DFT results

Ba<sub>3</sub>SrO<sub>4</sub> in No. 221, strained +3% in shear between [110] and [001] by optB88-vdW → calculated smallest direct gap 2.201 eV
α-quartz silicon dioxide in No. 154 by HSE06 → calculated smallest direct gap 8.110 eV; vs measured: SiO2 (P42/mnm): optical gap 8.75 eV (single crystal, 290 K, optical absorption threshold)
cubic cerium(IV) oxide, strained +1.5% in shear between [001] and [110] by r2SCANh → calculated smallest direct gap 3.205 eV; vs measured: unstrained CeO2 (cubic fluorite, Fm-3m): smallest direct gap 3.27 eV (powder, UV-vis absorption)
Te2O3F2 in P-1, +2% biaxial strain in the (001) plane by RS-DDH → calculated smallest direct gap 5.665 eV
BAl<sub>3</sub>P<sub>3</sub>As in No. 6 by LDA (VWN) → calculated smallest direct gap 0.646 eV
Sn<sub>2</sub>SeS<sub>3</sub> in No. 166 by HSE06 → calculated smallest direct gap 1.576 eV
zinc-blende SiGe, (110) plane strained biaxially by +2.4%, remaining dimensions unchanged by MS2 → calculated smallest direct gap 1.836 eV
ScBiSbInO<sub>6</sub> in No. 146, under 4 GPa pressure by GLLB-SC → calculated smallest direct gap 4.866 eV
Ti<sub>2</sub>Sn<sub>3</sub>S<sub>7</sub>Se<sub>3</sub> in No. 156 by HSE06+D3(BJ) → calculated smallest direct gap 0.889 eV
kesterite Cu<sub>2</sub>HgSnS<sub>4</sub> by HSE06 → calculated smallest direct gap 0.620 eV; vs measured: Cu2HgSnS4 (I-42m): band gap 0.9 eV (powder, diffuse reflectance)
RbAu<sub>3</sub>Te<sub>2</sub> in No. 164 by HSE06 → calculated smallest direct gap 2.714 eV, hole effective mass (harmonic mean over directions) 0.550 mₑ, Hill shear modulus 3.51 GPa, VRH-averaged elastic modulus E 9.25 GPa, elastic tensor component C<sub>11</sub> 13.53 GPa, elastic tensor component C<sub>12</sub> 6.45 GPa
MgHgS<sub>2</sub> in No. 156, +0.75% axial strain in the [1-100] direction by DD-RSH-CAM → calculated smallest direct gap 2.019 eV
In<sub>3</sub>Al<sub>3</sub>PSb<sub>5</sub> in No. 156 by M08-HX → calculated smallest direct gap 2.419 eV
Ga<sub>4</sub>Al<sub>2</sub>P<sub>3</sub>As<sub>3</sub> in No. 115, under uniaxial strain of +4.5% in the [100] direction, other dimensions fixed by HSE06 → calculated smallest direct gap 1.752 eV
InAl<sub>3</sub>As<sub>4</sub> in No. 121 by HSE06 → calculated smallest direct gap 2.173 eV
Li<sub>2</sub>HgI<sub>4</sub> in No. 121, under 0.5 GPa pressure by HSE06 → calculated smallest direct gap 3.046 eV
WSTe in No. 160 by DD-RSH-CAM → calculated smallest direct gap 1.941 eV
Ag<sub>3</sub>LiS<sub>2</sub> in No. 166 by PBEsol → calculated smallest direct gap 2.287 eV
Zn5S4Te in R3m by HISS+SOC → calculated smallest direct gap 1.219 eV
K2Ag2ThS4 in C2/m, -0.8% uniaxial strain along [100] by B3PW91 → calculated smallest direct gap 2.869 eV
Ca<sub>3</sub>Al<sub>2</sub>As<sub>4</sub> in No. 15 by PBEsol → calculated smallest direct gap 0.981 eV
RbLaHgBr<sub>6</sub> in No. 149, under 1 GPa pressure by HSE06 → calculated smallest direct gap 3.345 eV
MoCl6 in P-31m, at 1.5 GPa by PBE0 → calculated smallest direct gap 2.501 eV
RbLiBr<sub>2</sub> in No. 166 by evGW0@r2SCAN → calculated smallest direct gap 7.052 eV
Sc<sub>2</sub>ZnGeO<sub>6</sub> in No. 146 by HSE06 → calculated smallest direct gap 5.328 eV
Y5AlN6 in Cmmm, on the lattice of Sc5AlN6 by HSE06 → calculated smallest direct gap 0.585 eV
lithium niobite in No. 194, (10-10) plane strained biaxially by +2%, remaining dimensions unchanged by r2SCAN → calculated smallest direct gap 1.670 eV
LiKHgTe in No. 216 by r2SCAN → calculated smallest direct gap 1.656 eV
LiNaAl2S4 in I-4 by DSH → calculated smallest direct gap 5.903 eV
Ge<sub>2</sub>SeTe in No. 160, +3% axial strain in the [1-100] direction by HSE06 → calculated smallest direct gap 1.447 eV
Sr<sub>4</sub>PBiO in No. 107 by optPBE-vdW → calculated smallest direct gap 1.188 eV
zinc-blende indium(III) antimonide in No. 216, +1.2% axial strain in the [110] direction by HISS+SOC → calculated smallest direct gap 0.410 eV, energy difference ΔE with respect to the unstrained lattice 1.145 meV atom⁻¹, σ<sub>uniaxial</sub> (tensile > 0) 0.919 GPa; vs measured: unstrained InSb (F-43m): band gap 0.17 eV (298 K, direct)